Within PBEsol, IrPd (P4/mmm, #123) is found to have a volume of 14.3 Å³ per atom.
B substituting for C (site 4 of 4) in Si2C3 (I-4m2) (1 in 30) was studied in PBE (remark: doubtful), where its substitution energy equals 2.44 eV.
In experiments on Nb (Im-3m), the mean surface energy is 2.1 J/m² (high temperature, printed temperature unit doubtful). Within PBE, the (110) facet of bcc Nb (slab thickness = 9.2 Å) (remark: doubtful: it includes the strain energy of another functional's geometry) is found to have a surface energy of 2.13 J/m².
The (101̄0) facet of MnFeTe₂ (P3̄m1, #164) (slab thickness = 14.4 Å) was studied in PBE, where its work function equals 4.64 eV.
Within r2SCAN+SOC, the (100) facet of TaZrCu (I4mm, #107) (slab thickness = 5.8 Å) is found to have a density of states within about 0.2 eV of the Fermi level of 1.007 states/eV per atom.
The (001) surface of RhCo (C2/m) (11.8 Å film) was studied in PBEsol, where its net moment equals 1.17 μB per atom.
Within r²SCAN, GeSi₇ (C2/m, #12) is found to have a volume of 20.4 Å³ per atom.
In the lab, TiO2 (P21/c) shows a volume of 8.68 Å³/atom (diffraction). Within MACE-MPA-0+D3(BJ) (machine-learned potential), baddeleyite-type TiO₂ is found to have a volume of 9.7 Å³ per atom.
Experimentally, InN (P63mc) has a Debye temperature of 660 K (298 K). Within PBE, rock salt InN is found to have a longitudinal speed of sound in a polycrystal of 5.899 km/s, a transverse speed of sound in a polycrystal of 3.400 km/s and an elastic Debye temperature of 477.6 K.
P substituting for O (site 1 of 3) in GeSi3O8 (Cmmm) (1 in 16) was studied in rVV10 (remark: doubtful: it includes the strain energy of another functional's geometry), where its substitution energy equals 8.27 eV.
Within PW91, the (112̄0) facet of WP (P6̄m2, #187) (slab thickness = 6.4 Å) is found to have a density of states within about 0.2 eV of the Fermi level of 0.593 states/eV per atom.
A neutral N vacancy (next to 1 Al and 3 Ga) in GaAlNP (P3m1) (36-atom cell, from the pure elements) was studied in PBE, where its defect formation energy equals 3.01 eV.
The (010) facet of Ta₂VCN₂ (Amm2, #38) (slab thickness = 9.0 Å) was studied in MACE-MPA-0 (machine-learned potential), where its surface energy equals 2.65 J/m².
Tl₂ZnI₂Cl₂ (P2₁, #4) was studied in PET-OMAD-S (machine-learned potential), where its shear modulus (Hill average) equals 4.53 GPa, its Young's modulus (Hill average) equals 12.13 GPa, its highest zone-centre vibration of the computed cell equals 291.5 cm⁻¹, its energy of mixing from Tl2ZnI4 and Tl2ZnCl4 in the P21 structure equals 3.009 meV/atom, its Poisson's ratio (Hill average) equals 0.339 and its longitudinal speed of sound in a polycrystal equals 1.798 km/s.
The (11-20) surface of CuPt-ordered Ga2PAs (R3m) (7.8 Å film) was studied in PBEsol (remark: doubtful: it includes the strain energy of another functional's geometry), where its surface energy equals 0.74 J/m².
Within PBEsol, the (010) surface of InGa3As3Sb (Cm) (10.4 Å film) is found to have an electron affinity of 4.22 eV.